Simulation summary

Crystal & Symmetry & System & Theory & Remark & Result & experiment \\
\hline
(331)-oriented cubic rubidium hexafluorogermanate surface & - & - & DFT-r2SCAN & - & surface energy γ 0.2 J/m² & - \\
chalcopyrite GaAlAs$_{2}$ & - & - & r²SCAN+rVV10 & - & ρ$_{calc}$ 4.52 g cm⁻³; E$_{hull}$ (compound itself excluded from the hull) 4 meV atom⁻¹; cohesive energy of the solid 3.74 eV per atom & - \\
strontium diazide & Fddd, No. 70 & - & DFT-r2SCAN & - & ρ$_{calc}$ 2.73 g cm⁻³; E$_{hull}$ (compound itself excluded from the hull) 60 meV atom⁻¹; cohesive energy of the solid 4.59 eV per atom & density = 2.73 g/cm³ \\
Na7Cd5 & C2/m & - & r²SCAN+rVV10 & - & spectral width of the hyperbolic region 0.00 eV; chroma C* 2; L* 88; color coordinate a* -2; CIELAB yellow-blue coordinate b* 1; lowest of the three principal plasma energies 3.52 eV & - \\
Li4Fe3Ti3Sn2O16 & Cm & - & r²SCAN+U & - & B$_{0}$ 149 GPa & - \\
SrCdZn$_{2}$O$_{4}$ & I-42m, No. 121 & temperature: 300 & Boltzmann equation in PET-MAD, on a structure that the potential relaxed and DFT didn't & - & wave-like tunneling fraction of κ$_{L}$ at 300 K from the Boltzmann transport equation with a machine learning potential 5.00 %; 4ph share of the total scattering rate of heat-carrying phonons at 300 K (phonon BTE with an ML potential) 30.0 %; MLIP-BTE mean free path Λ$_{50}$ at 50% thermal conductivity accumulation at 300 K 21.4 nm; phonon thermal conductivity along a at 300 K from the BTE with MLIP force constants 6.95 W/m-K; bb component of the lattice thermal conductivity tensor at 300 K (BTE with MLIP force constants) 6.95 W/m-K; MLIP-based BTE lattice thermal conductivity along c at 300 K 4.15 W/m-K & - \\
(110)-oriented nickel diphosphate surface & C2/m, No. 12 & - & r²SCAN+U & - & valence band maximum below the vacuum level 7.6 eV & - \\
chalcopyrite CuBS$_{2}$ & - & - & DFT-HSE06 & - & calculated minimum direct band gap 2.76 eV & optical gap = 3.61 eV (at an unstated temperature, by diffuse reflectance, on a powder) \\
Cu$_{2}$BeSiTe$_{4}$ & I-4, No. 82 & temperature: 300, grain: 20 & r²SCAN+rVV10 & - & lattice thermal conductivity along the most conductive direction at 300 K (BTE, r2SCAN) 12.60 W/m-K; Tr(κ$_{L}$)/3 of the isotopically pure material at 300 K (BTE, r2SCAN functional) 12.95 W/m-K; four-phonon (4ph) share of scattering among the phonons responsible for heat transport at 300 K from the Peierls–Boltzmann equation in r2SCAN 13.1 %; phonon mean free path at 50% cumulative lattice thermal conductivity at 300 K (BTE, r2SCAN) 176.0 nm; aa component of the lattice thermal conductivity tensor at 300 K (BTE with r2SCAN force constants) 12.60 W/m-K; b-axis lattice thermal conductivity at 300 K from the Boltzmann transport equation with r2SCAN 12.60 W/m-K & - \\
V$_{3}$N$_{2}$ & P31m, No. 157 & - & DFT-r2SCAN & - & ρ$_{calc}$ 6.18 g cm⁻³; E$_{hull}$ (compound itself excluded from the hull) 74 meV atom⁻¹; cohesive energy of the solid 5.84 eV per atom; total DOS at the Fermi energy 0.55 per eV per atom & - \\
SrAg$_{4}$Sb$_{2}$ & R-3m, No. 166 & - & rev-vdW-DF2 & - & total magnetic moment per atom 0.0 Bohr magnetons per atom & - \\
Ge$_{3}$As$_{2}$P & C2/m, No. 12 & - & DFT-r2SCAN & - & enthalpy of formation 0.0 eV per atom & - \\
CsK(ClO$_{4}$)$_{2}$ & P2$_{1}$/m, No. 11 & - & DFT-HSE06 & - & calculated minimum direct band gap 7.72 eV & - \\
TbZrB$_{4}$ & P6/mmm, No. 191 & - & time-dependent r²SCAN & - & main EELS peak energy (TDDFT) 19.7 eV & - \\
Swarts reagent & Ama2, No. 40 & - & optB86b-vdW & - & volume per atom 16 Å³/atom & volume = 16.76 Å³/atom (diffraction) \\
NaCrW$_{2}$O$_{8}$ & P2/c, No. 13 & - & r²SCAN+U & - & elastic shear modulus 54 GPa; modulus of elasticity 138 GPa & - \\
Fe7Ga & I4/mmm & (112) surface & DFT-r2SCAN & - & surface energy γ 2.3 J/m² & - \\
Hg$_{2}$CdTe$_{2}$S & Cmc2$_{1}$, No. 36 & - & evGW0 & - & calculated band gap 0.7 eV & - \\
LaZnGe2 & P21/m & - & DFT-r2SCAN & - & enthalpy of formation -0.6 eV per atom & - \\
La$_{3}$BiSe$_{6}$ & Cmc2$_{1}$, No. 36 & - & DD-r²SCANH with spin-orbit coupling & - & calculated band gap 2.0 eV & - \\
InGaAsP & R3m, No. 160 & - & DFT-HSE06 & - & calculated band gap 1.1 eV & - \\
perovskite KZnF3 & Pm-3m & - & DFT-r2SCAN & - & elastic shear modulus 40 GPa; modulus of elasticity 103 GPa & shear modulus = 39.2 GPa (Voigt average of measured elastic constants) \\
CaY$_{3}$ & P-6m2, No. 187 & - & r²SCAN+rVV10 & the magnetic order is undecided & total magnetic moment per atom 0.1 Bohr magnetons per atom & - \\
Zn$_{3}$TeSe$_{2}$ & Cc, No. 9 & - & r²SCAN's bands fitted to HSE06's (with spin-orbit coupling) & - & E$_{g}$ of the adopted band structure in HSE06 with spin-orbit interaction 1.94 eV & - \\
Co7Pt3 & C2/m & - & DFT-r2SCAN & - & elastic shear modulus 95 GPa; modulus of elasticity 247 GPa & - \\
Lu$_{2}$MnTiO$_{6}$ & P2$_{1}$/c, No. 14 & - & r²SCAN+U & - & total magnetic moment per atom 0.0 Bohr magnetons per atom & - \\
CaPdSi & P2$_{1}$/c, No. 14 & - & linear response in PBEsol & - & λ$_{ep}$ 0.45 & - \\
fcc copper & - & - & r²SCAN+rVV10 & - & total magnetic moment per atom 0.0 Bohr magnetons per atom & - \\
Mn6Fe7 & R-3m & - & r²SCAN, with independent particles & - & k (film, λ = 193 nm) 1.97; Re(ñ) of the film at 193 nm 1.07 & - \\
Sr$_{5}$Sn$_{2}$P$_{6}$ & Pbam, No. 55 & - & phonons at Γ and the response to a field (r²SCAN+rVV10) & - & ε$_{static}$ as supplied to AMSET 15.6; effective POP energy 30 meV & - \\
Sr$_{5}$Nb$_{4}$O$_{15}$ & P-3c1, No. 165 & - & DD-RSH-CAM with spin-orbit coupling & - & calculated minimum direct energy gap less the fundamental gap with the dielectric-dependent range-separated hybrid DD-RSH-CAM 0.02 eV & - \\
CaPd$_{4}$Te$_{2}$ & P4$_{2}$/mnm, No. 136 & - & DFT-r2SCAN & with spin-orbit coupling & E$_{hull}$ (compound itself excluded from the hull) 42 meV atom⁻¹ & - \\